DFT results

Q: What does r²SCAN+D3(BJ) give for a sheet of ScTaS6 in Pm (1 layer)?
A: The formation energy is -1.1 eV/atom.

Q: What does LAK give for a nanosheet of Sb1 Sc1 Sn1 Te4 in R3m (1L nanosheet) (remark: doubtful: it includes the strain energy of another functional's geometry)?
A: The formation energy is -0.5 eV/atom.

Q: What does DFT (LDA) give for Br3 Cl1 Ti1 in C2 (remark: doubtful: it includes the strain energy of another functional's geometry)?
A: The formation energy is -1.6 eV/atom.

Task: estimate the r²SCAN+D3(BJ) result for a nanosheet of Bi1 Sb1 Te3 in R3m (1L nanosheet) (remark: doubtful: it includes the strain energy of another functional's geometry).
Answer: formation energy -0.1 eV/atom

Task: estimate the MACE-MPA-0 (machine-learned potential) result for β-Li2SO4 in P21/c.
Answer: formation energy -2.1 eV/atom
In experiments on it, the formation enthalpy is -343.33 kcal/mol (β).

Q: What does DFT-PBE give for Cu4OSe in P-43m (remark: doubtful: it includes the strain energy of another functional's geometry)?
A: The formation energy is -0.2 eV/atom.

Task: estimate the DFT-PBEsol result for H2 Li2 O5 Se1 in P2₁.
Answer: formation energy -1.4 eV/atom
When it is measured, the formation enthalpy is -1419 kJ/mol (298.15 K, National Bureau of Standards evaluation of thermochemical measurements).

Task: estimate the DFT (LDA) result for a nanosheet of Hf1 Pt1 Se6 Ta1 in Cm (1L nanosheet) (remark: doubtful: it includes the strain energy of another functional's geometry).
Answer: formation energy -0.7 eV/atom

Q: What does PET-MAD-S 1.6 (machine-learned potential) give for W2AlN in P63/mmc?
A: The formation energy is -0.1 eV/atom.

Q: What does DFT-r2SCAN give for Al1 B2 in P6/mmm (remark: doubtful: it includes the strain energy of another functional's geometry)?
A: The formation energy is 0.0 eV/atom.
Experimentally, it has a formation enthalpy of -67 kJ/mol (hexagonal).

Task: estimate the DFT-PBE result for Fe2 Ni3 Pd1 Ru2 in P4mm.
Answer: formation energy 0.1 eV/atom

Task: estimate the DFT-PBEsol result for O6 Si1 Sn1 Zn2 in R3.
Answer: formation energy -1.9 eV/atom

Q: What does PET-MAD-S 1.6 (machine-learned potential) give for Al3 Ga2 Sb5 in C2?
A: The formation energy is -0.2 eV/atom.

Q: What does DFT-PBE give for As1 In2 P1 in Cm?
A: The formation energy is -0.3 eV/atom.

Q: What does PET-OMat-S (machine-learned potential) give for Zr2TaTiSi8 in C222?
A: The formation energy is -0.5 eV/atom.

Q: What does DFT-PBEsol give for Ge3 Ni1 Pd3 Si1 in Pm?
A: The formation energy is -0.5 eV/atom.

Task: estimate the SCAN result for Bi2 O6 Zn1 in Pmn2₁ (remark: doubtful: it includes the strain energy of another functional's geometry).
Answer: formation energy -0.9 eV/atom

Task: estimate the DFT (LDA) result for Cu1 F4 Na2 in P2₁/c (remark: doubtful: it includes the strain energy of another functional's geometry).
Answer: formation energy -2.4 eV/atom

Task: estimate the DFT-r2SCAN result for Ge1 O8 Sn1 Zr2 in I4̄2m (remark: doubtful: it includes the strain energy of another functional's geometry).
Answer: formation energy -2.7 eV/atom

Task: estimate the DFT-PBEsol result for Al4 As2 P1 Sb1 in R3m.
Answer: formation energy -0.3 eV/atom

Q: What does PET-OMAD-S (machine-learned potential) give for Ge1 Si5 in P3m1?
A: The formation energy is 0.0 eV/atom.

Q: What does PET-OMat-S (machine-learned potential) give for PtPdSi2 in Pmn21?
A: The formation energy is -0.6 eV/atom.

Q: What does r²SCAN+rVV10 give for Al1 Ga2 In1 Sb4 in Ima2 (remark: doubtful: it includes the strain energy of another functional's geometry)?
A: The formation energy is -0.2 eV/atom.

Q: What does DFT-PBE give for Mo1 Se4 W1 in C2/m (remark: doubtful: it includes the strain energy of another functional's geometry)?
A: The formation energy is -0.6 eV/atom.